First-principles data

With DFT-r2SCAN, we obtain for Y2Ir2Si (C2/m) a calculated E_gap of 0.0 eV. Experiment gives MgCr2O4 (Fd-3m) a band gap of 2.98 eV (nanostructure). Calculations on MgCr2O4 (Fd-3m) with DFT-HSE06 yield a calculated E_gap of 4.8 eV. Calculations on Ta₈W (I4/mmm) with r²SCAN+rVV10 yield a calculated E_gap of 0.0 eV. Calculations on Tl2Sc3Te6 (C2/m) with r²SCAN+rVV10 yield a calculated E_gap of 0.0 eV. Calculations on Li2PbGeO4 (I-42m) with DFT-HSE06 yield a calculated E_gap of 4.0 eV. Experimentally, Zn2PN3 (Cmc21) has a band gap of 3.7 eV (powder, diffuse reflectance). With HSEsol, we obtain for Zn₂PN₃ (Cmc2₁) a calculated E_gap of 4.3 eV. With DFT-HSE06, we obtain for Bi₂Se₂S (R3̄m) a calculated E_gap of 0.9 eV. With DD-r²SCANH with spin-orbit coupling, we obtain for ZnAlAsSe (R3m) a calculated E_gap of 2.6 eV. Calculations on Ba₃Pt₄As₄ (Immm) with DFT-r2SCAN yield a calculated E_gap of 0.0 eV. With r²SCAN+rVV10, we obtain for MgHg₂Te₃ (Imm2) a calculated E_gap of 0.6 eV. Calculations on ScZr3N4 (Pm-3m) with DFT-r2SCAN yield a calculated E_gap of 0.0 eV. In experiments on CuI (F-43m), the band gap is 3.06 eV (sphalerite, 298 K). With r²SCAN+rVV10, we obtain for gamma-CuI a calculated E_gap of 1.7 eV. As measured, Ga2.5As1.5Se1.5 (alloy, sphalerite, F-43m) has a band gap of 1.6 eV (conductivity and Hall vs temperature). With r²SCAN+rVV10, we obtain for Ga5As3Se3 (Cm) a calculated E_gap of 1.2 eV. Calculations on LiSmTe₂ (R3̄m) with DFT-HSE06 (remark: 4f levels left out) yield a calculated E_gap of 1.5 eV. Calculations on In₂V₂O₇ (Fd3̄m) with DFT-r2SCAN yield a calculated E_gap of 0.1 eV. Calculations on Ge₂S₃ (C2) with DFT-HSE06 yield a calculated E_gap of 2.8 eV. Calculations on Sr₂LaO₃ (Immm) with DFT-r2SCAN yield a calculated E_gap of 0.0 eV. When CaTe (Fm-3m) is measured, the optical gap is 4.1 eV. With r²SCAN+rVV10, we obtain for rocksalt CaTe a calculated E_gap of 1.9 eV. Calculations on Mg₂TiO₂(BO₃) (Pbam) with DFT-r2SCAN yield a calculated E_gap of 0.8 eV. Calculations on Li₃Cd₂In₃ (Immm) with r²SCAN+rVV10 yield a calculated E_gap of 0.0 eV. Calculations on CuScTe₂ (R3m) with DFT-HSE06 yield a calculated E_gap of 0.8 eV. With rev-vdW-DF2, we obtain for HfAs₂ (Pnma) a calculated E_gap of 0.0 eV. With DFT-HSE06, we obtain for AuIn₃O₆ (C2/m) a calculated E_gap of 2.4 eV. Calculations on Zr3TiO8 (P-43m) with DD-r²SCANH with spin-orbit coupling yield a calculated E_gap of 5.7 eV.